DFT results

compound; symmetry; case; functional; remark; cell volume per atom [Å³ per atom]; lab value
BaSrTi2O6; I4mm; -; DFT-PBEsol; -; 12.3; -
Fe2Pt3; R-3m; spins ferromagnetic; DFT (LDA); doubtful; 12.9; -
rhombohedral BiFeO3; -; -2.25% biaxial strain in the (0001) plane; MACE-MPA-0 (machine-learned potential); -; 12.7; unstrained BiFeO3 (R3c): volume 12.47 Å³/atom (295 K, diffraction)
IrAl2; P4/mmm; +0.5% uniaxial strain along [110]; DFT (LDA); -; 16.6; -
W2B; I4/mcm; -; SevenNet-l3i5 (machine-learned potential); -; 12.5; volume 12.26 Å³/atom (diffraction)
SnSi7; P3m1; -; PET-MAD-S 1.6 (machine-learned potential); -; 21.8; -
SiGe5N8; Pm; +0.75% biaxial strain in the (001) plane; PET-MAD-S 1.6+D3(BJ) (machine-learned potential); -; 12.0; -
SeI2; P42/mnm; -; DFT (LDA); -; 36.1; -